Simulation summary

Formula	Symmetry	Method	Remark	Enthalpy of formation [eV/atom]	experimental value
Hg3S2Se	Imm2	SCAN	doubtful: it includes the strain energy of another functional's geometry	-0.17	-
Cs2 F5 Mo1 O1	I4mm	r2SCAN+D3(BJ)-ATM	-	-2.92	-
Cd4 Mg1 Se1 Te4	I-4m2	SOGGA	-	-0.44	-
Ca1 Se4 Zn3	Pm	vdW-DF2	-	-1.00	-
Al1 In3 P3 Sb1	Pmm2	r²SCAN	-	-0.37	-
Ag2 Ge1 Mg1 O4	I-4	GGA-PBEsol	-	-1.33	-
Au3 Te4 V1	P-43m	TM	-	-0.07	-
Ti2Mo2S5Se3	P3m1	optB88-vdW	doubtful: it includes the strain energy of another functional's geometry	-1.06	-
Mg1 Nb2 O5	Cmcm	r²SCAN	-	-2.75	-
O4 Pb3 Sn1	I4mm	GGA-PBEsol	doubtful: it relaxed to a cell whose proportions differ from the given one's by over 8%	-1.19	-
I1 Sb1 Te1	P3m1	r2SCAN+rVV10	-	-0.39	I1 Sb1 Te1 (C2/m): formation enthalpy = -55.9 kJ/mol (at 298 K, by electromotive force measurements)
Fe3 Mn1 Ni2 Pt6	C2/m	MACE-MPA-0 (machine-learned potential)	not the ground state	-0.23	-
Bi1 La1 O2 Te1	I4mm	HSE	-	-2.04	-
S3 Sb1 Y4	Cmmm	rSCAN	-	-2.02	-
Al1 Cs1 Se3	Cc	GGA-PBEsol	-	-0.90	-
Br3 Cs2 F6 Rb1	C2/m	GGA-PBEsol	-	-1.85	-